Simulation summary

When Ag<sub>2</sub>CdO<sub>4</sub> [#141] is calculated with hybrid DFT (HSE06), the theoretical band-gap energy is 2.0 eV.
We ran DFT (r2SCAN) on Ru<sub>6</sub>Ga<sub>5</sub>Ge [#65] and found that its bulk modulus B is 227 GPa.
When Ag<sub>2</sub>Ta<sub>4</sub>O<sub>11</sub> [#167] (temperature: 300, grain: 20, mass of: Ag, mass: 4.0) is calculated with Boltzmann equation in r2SCAN, with Ag's mass set to 4, the directionally averaged κ<sub>L</sub> at 300 K from the r2SCAN phonon BTE with one element's mass altered is 1.69 W/m·K, the r2SCAN Boltzmann-transport lattice thermal conductivity κ<sub>l</sub> along the best-conducting direction at 300 K after mass substitution on one element is 2.27 W/m·K, the κ<sub>lat</sub> along the lowest-conductivity axis (T = 300 K, BTE, r²SCAN, mass of one atomic species changed) is 1.40 W/m·K, the lattice thermal conductivity anisotropy κ<sub>max</sub>/κ<sub>min</sub> at 300 K with one element's mass changed (BTE, r2SCAN) is 1.63, the mean phonon thermal conductivity of the isotopically pure crystal at 300 K from the Boltzmann transport equation in r2SCAN, with the mass of one element altered is 1.69 W/m·K and the average frequency-normalised phonon broadening at 300 K from Boltzmann transport in r2SCAN with a modified mass for one element is 7.00 %.
When Bi<sub>2</sub>MgTe<sub>4</sub> [#166] is calculated with DFT (r2SCAN), the crystal density is 6.70 g/cc, the E<sub>compound</sub> − E<sub>competing</sub> phases is 21 meV/atom and the cohesion energy is 2.67 eV atom⁻¹.
We ran r2SCAN with independent particles and HSE06's gap on Cd<sub>2</sub>GeSiP<sub>4</sub> [#82] (gap: HSE06, wavelength: 589, thickness: 500) and found that its variation of the optical absorption onset with polarisation is 0.22 eV, its α(589 nm) is 0.02 per μm, its photovoltaic efficiency limit for an absorber thickness of 500 nm is 14.7 % and its electronic contribution to the relative permittivity at the independent-particle level is 9.64.
When PbCu2O2 [C2/c] is calculated with DD-RSH-CAM with spin-orbit coupling, the theoretical band-gap energy is 1.7 eV. Experimentally, it has a band gap of 1.7 eV (powder, optical measurement).
When InAlO<sub>3</sub> [#194] is calculated with r2SCAN+rVV10 with independent particles and HSE06's gap, the V-number is 45.0, the variation of the optical absorption onset with polarisation is 0.69 eV, the electronic contribution to the relative permittivity at the independent-particle level is 3.41, the photovoltaic efficiency limit for an absorber thickness of 500 nm is 0.0 % and the α(589 nm) is 0.00 per μm.
We ran DFT (r2SCAN) on Mg15Cd [P-6m2] and found that its bulk modulus B is 41 GPa.
We ran r2SCAN with independent particles and HSE06's gap, where absorption reaches 1 per μm on yttrium scandate (YScO<sub>3</sub>) [#185] (gap: HSE06, wavelength: 589, thickness: 500) (remark: 0.81 eV above the gap) and found that its photon energy at α = 1 × 10⁴ cm⁻¹ is 5.69 eV.
When As<sub>4</sub>Se<sub>5</sub> [#4] is calculated with r2SCAN+rVV10, the crystal density is 4.53 g/cc, the E<sub>compound</sub> − E<sub>competing</sub> phases is 50 meV/atom and the cohesion energy is 2.94 eV atom⁻¹.
We ran hybrid DFT (HSE06) on Bi<sub>4</sub>Ta<sub>2</sub>O<sub>11</sub> [#2] and found that its phonon thermal conductivity in the direction of highest conductivity at 300 K from HSE06 Boltzmann transport calculations is 1.89 W/m·K and its increase in lattice thermal conductivity on isotopic purification at 300 K (HSE06) is 0.01 %.
When LiSn(1 0 0) surface [#227] is calculated with r2SCAN+rVV10 (remark: perhaps lowered by a distortion), the γ<sub>surf</sub> is 0.3 J/m2.
When rhombohedral aluminum carbide is calculated with hybrid DFT (HSE06), the theoretical lowest direct bandgap is 2.89 eV.
We ran TASK on ordered Mg<sub>0.75</sub>Zn<sub>0.25</sub>Se [#215] and found that its theoretical band-gap energy is 4.0 eV.
We ran DFT (r2SCAN) on K2ZrGe2O7 [C2/c] and found that its shear modulus μ is 42 GPa and its Young's modulus is 104 GPa.
When Pd5Au2Sn [I4/mmm] is calculated with r2SCAN+rVV10, the formation energy from the elements is -0.3 eV atom⁻¹.
We ran DFT (r2SCAN) on TiNb<sub>2</sub>C<sub>2</sub> [#164] and found that its average volume per atom is 13 Å³ per atom.
When Ti3GeO8 [Immm] is calculated with hybrid DFT (HSE06), the magnetization M is 0.0 μB per atom.
We ran DFT (r2SCAN) on the (201) surface of Ce4N3F [Cmmm] and found that its γ<sub>surf</sub> is 0.9 J/m2.
When La5AlTe4 [I4/m] is calculated with DFT (r2SCAN), the formation energy from the elements is -1.6 eV atom⁻¹.
We ran DFT (r2SCAN) on the (10-14) surface of Hf5N2 [R-3m] and found that its electron work function is 3.7 eV.
We ran a fit to the RPA's screening (on r2SCAN's bands) on MgNiF<sub>6</sub> [#225] and found that its inverse screening length is 1.30 Å⁻¹.
We ran Boltzmann equation in r2SCAN on LiBC [P63/mmc] and found that its wave-like tunneling fraction of the lattice thermal conductivity at 300 K from the Boltzmann transport equation with r2SCAN is 0.40 %, its ratio of κ<sub>L</sub> in the most conductive direction to that in the least conductive at 300 K (Boltzmann transport, r²SCAN) is 4.76, its minimum over directions of the lattice thermal conductivity κ<sub>l</sub> at 300 K from r2SCAN Boltzmann transport is 27.08 W/m·K, its average relative linewidth ⟨Γ/ω⟩ at 300 K from the r2SCAN phonon Boltzmann equation is 0.70 %, its directionally averaged lattice thermal conductivity κ<sub>L</sub> at 300 K from the r2SCAN phonon BTE is 94.89 W/m·K and its isotropically averaged lattice contribution to the thermal conductivity for a crystallite size of 20 nm at 300 K (DFT, r2SCAN) is 28.23 W/m·K.
We ran ensemble Monte Carlo (on r2SCAN's valleys corrected by HSE06) on Ag<sub>2</sub>GeSeS<sub>2</sub> [#36] and found that its relative decrease in electron velocity between the peak-velocity field and twice that field is 28 %, its electron v<sub>d</sub>,max is 1.54 10⁷ cm/s, its applied field needed to bring electrons to 90% of their highest drift velocity is 19 kV/cm, its μ<sub>e</sub> along the field (Monte Carlo) is 1000 cm² V⁻¹ s⁻¹, its threshold field E<sub>th</sub> for peak electron velocity is 28 kV/cm and its electron ⟨E⟩ at 100 kV/cm is 0.562 eV.
When Sc<sub>3</sub>AsTe<sub>2</sub> [#166] (spin-orbit: if heavy) is calculated with the Boltzmann equation for a metal (r2SCAN, scaled by Ziman's formula, with PBEsol's spin-orbit correction), the r2SCAN Ziman electron-phonon resistivity at 77 K, SOC-corrected where applicable is 5.67 μΩ cm.
When YAlTeO<sub>6</sub> [#149] is calculated with hybrid DFT (HSE06), the theoretical band-gap energy is 5.5 eV.
When Ho3FeO6 [R-3] is calculated with Boltzmann equation in r2SCAN, the wave-like tunneling fraction of the lattice thermal conductivity at 300 K from the Boltzmann transport equation with r2SCAN is 5.84 % and the average relative linewidth ⟨Γ/ω⟩ at 300 K from the r2SCAN phonon Boltzmann equation is 2.22 %.
When GeAsTe<sub>3</sub> [#11] is calculated with r2SCAN+rVV10, the magnetization M is 0.0 μB per atom.
We ran hybrid DFT (HSE06) on GaSbO3 [Pcca] and found that its magnetization M is 0.0 μB per atom.
When Y2Rh3Ge [R-3m] is calculated with DFT (r2SCAN), the formation energy from the elements is -0.9 eV atom⁻¹.
We ran r2SCAN+rVV10 on rock-salt rubidium iodide [#225] and found that its average volume per atom is 49 Å³ per atom. Measurements on it find a volume of 49.47 Å³/atom (diffraction).
We ran Boltzmann equation in r2SCAN on tetragonal samarium vanadate [#141] and found that its wave-like tunneling fraction of the lattice thermal conductivity at 300 K from the Boltzmann transport equation with r2SCAN is 3.43 %, its ratio of κ<sub>L</sub> in the most conductive direction to that in the least conductive at 300 K (Boltzmann transport, r²SCAN) is 1.27, its minimum over directions of the r2SCAN lattice thermal conductivity (LTC) at 300 K is 8.20 W/m·K, its average relative linewidth ⟨Γ/ω⟩ at 300 K from the r2SCAN phonon Boltzmann equation is 1.95 % and its directionally averaged lattice thermal conductivity κ<sub>L</sub> at 300 K from the r2SCAN phonon BTE is 8.95 W/m·K.